## monoclinic Nb10SnPb [C2/m], -0.75% uniaxial strain along [100]
DFT (r2SCAN) results
remark: without LO-TO splitting
highest optical phonon frequency at Γ: 245 cm⁻¹

## monoclinic Li4Sr3SnGeN6 [Cm]
DFT (PBEsol) results
remark: without LO-TO splitting
highest optical phonon frequency at Γ: 727 cm⁻¹

## Mg2CdN2 [I4/mmm]
PET-OMat-S (machine-learned potential) results
remark: without LO-TO splitting
highest optical phonon frequency at Γ: 610 cm⁻¹

## ScPtLi2 [P4/mmm], at 10 GPa
MACE-MPA-0 (machine-learned potential) results
remark: without LO-TO splitting
highest optical phonon frequency at Γ: 442 cm⁻¹

## 1T-TaS2 [P-3m1], +2.4% biaxial strain in the (0001) plane, other dimensions held
DFT-LDA results
remark: without LO-TO splitting
highest optical phonon frequency at Γ: 371 cm⁻¹
expt.: unstrained TaS2 (2H, P63/mmc): highest zone-centre phonon = 400 cm⁻¹ (Raman spectroscopy)

## trigonal Co2Sn3 [P-3m1], on the lattice of Co2In3
SevenNet-l3i5 (machine-learned potential) results
remark: without LO-TO splitting
highest optical phonon frequency at Γ: 176 cm⁻¹

## cubic Pd3In [Pm-3m], +0.75% biaxial strain in the (111) plane
MACE-MPA-0 (machine-learned potential) results
remark: without LO-TO splitting
highest optical phonon frequency at Γ: 168 cm⁻¹

## CdI2-type ZrTe2
r²SCAN+D3(BJ) results
remark: without LO-TO splitting
highest optical phonon frequency at Γ: 217 cm⁻¹